Simulation summary

| Crystal | Space group | Case | Functional | Remark | Result | measured |
|---|---|---|---|---|---|---|
| Ti2GaN MAX phase (10-11) | - | Ga termination above Ti | r2SCAN meta-GGA | - | work function 3.90 eV | - |
| cubic MnN (111) | F-43m | Mn termination above N | r2SCAN meta-GGA | - | work function 3.42 eV | - |
| orthorhombic BeSiN2 (010) | Pna21 | BeSiN2 termination above BeSiN2 | r2SCAN meta-GGA | - | surface energy 2.57 J/m2 | - |
| 2H-GaP | - | P_i | HSE06 hybrid DFT | - | transition level above valence band (+1/0) 0.81 eV; transition level below conduction band (+1/0) 1.36 eV; transition level above valence band (0/-1) 1.20 eV; transition level below conduction band (0/-1) 0.97 eV | - |
| 4H-SiC | - | - | r2SCAN meta-GGA | - | volume 10.3 Å³/atom | SiC (R3m): volume 10.35 Å³/atom (diffraction) |
| orthorhombic CsNb4Br11 | Pmma | Se_Br, site 4j at 0.09 0.5 0.22, in the growth that favours it most | r2SCAN+rVV10 with HSE06 band edges | - | formation energy with Fermi level at valence band top (charge +1) 0.00 eV; formation energy with Fermi level at valence band top (charge 0) 0.06 eV; formation energy with Fermi level at valence band top (charge -1) 0.95 eV | - |
| rhombohedral Ni3Sn4 (10-11) | R-3m | Sn termination above Sn and Ni | r2SCAN meta-GGA | - | work function 4.47 eV | - |
| Sr3Ga2P4 | C2/c | P vacancy, site 8f at 0.16 0.08 0.58 | HSE06 hybrid DFT | further charges may be stable | transition level above valence band (+3/+2) 0.15 eV; transition level below conduction band (+3/+2) 1.62 eV; transition level above valence band (+2/+1) 0.22 eV; transition level below conduction band (+2/+1) 1.55 eV; transition level above valence band (+1/0) 0.97 eV; transition level below conduction band (+1/0) 0.81 eV | - |
| orthorhombic BaTe2O6 (010) | Cmcm | Ba termination above O and 4 O | r2SCAN meta-GGA | - | outer atoms move out from slab middle (Ba) -0.45 Å | - |
| B-Ta2O5 | C2/c | vanadium at the Ta position | r2SCAN with HSE06 band edges | further charges may be stable | unpaired electrons (charge 0) 0.00; unpaired electrons (charge -1) 1; unpaired electrons (charge -2) 2; unpaired electrons (charge -3) 3 | - |
| tetragonal Ba5Sb3F (112) | I4/mcm | a half-occupied layer of Ba2F2 termination above Ba | r2SCAN+rVV10 | - | tensile surface stress averaged over directions 0.4 N/m | - |
| tetragonal ZrOTe | P4/nmm | Zr_i | r2SCAN+rVV10 with HSE06 band edges | further charges may be stable | emission width at 300 K (electron capture at charge +3) 0.21 eV | - |
| orthorhombic Mg2(SeO3)F2 | Pnma | Ho_Mg | HSE06 hybrid DFT | 4f levels left out | transition level above valence band (+1/-1) 4.53 eV; transition level below conduction band (+1/-1) 2.28 eV | - |
| spurrite (Ca5Si2O8(CO3)) | - | (10-1) face, 2 Ca termination above CaO2 | r2SCAN meta-GGA | - | empty surface states below conduction bottom 1.64 eV; tensile surface stress averaged over directions -0.4 N/m | - |
| BaSeS | Cmcm | - | r2SCAN+rVV10 | - | calculated layer band gap 1.75 eV; calculated layer least direct gap 1.87 eV | - |
| monoclinic CsH5P2O6 | C2/c | V_H, site 8f at 0.19 0.43 0.4 | r2SCAN with HSE06 band edges | By its imaginary polar vibration the perfect crystal would distort at 0 K, and these numbers are for the undistorted form | transition level above valence band (+1/-1) 1.91 eV; transition level below conduction band (+1/-1) 6.30 eV | - |
| rhombohedral Be2(BO3)F (0001) | R-3c | a half-occupied layer of F termination above Be | r2SCAN meta-GGA | - | surface energy 0.70 J/m2 | - |
| CaV0.5Fe0.5O3 | Pnma | random alloy | r2SCAN+U | - | formation energy -2.67 eV/atom | - |
| monoclinic Li2O2 | C2/m | Cl_O, in equilibrium with the phases into which the crystal would decompose | r2SCAN with HSE06 band edges | - | formation energy with Fermi level in mid gap 2.46 eV | - |
| Bi0.75Sb0.25O2 | C2/c | random alloy | r2SCAN meta-GGA | - | formation energy -1.20 eV/atom | - |
| monoclinic GdMoO4Cl (110) | C2/m | Cl termination above O, from the bulk band edges | HSE06 hybrid DFT | - | electron affinity 5.29 eV | - |
| Zn4MnS5 | Cm | (010) surface, ending in Zn4MnS5 over Zn4MnS5 | r2SCAN meta-GGA | - | surface energy 0.57 J/m2 | - |
| monoclinic NaCu2(SeO4)2(OH)2 (20-1) | C2/m | O termination above O, Se and H, from the bulk band edges | r2SCAN meta-GGA | - | electron affinity 7.91 eV | - |
| CsHg5Cl11 | C2/m | (110) surface, ending in Cl (out of HgCl) over Hg, from the bulk band edges | HSE06 hybrid DFT | - | ionization potential 8.30 eV | - |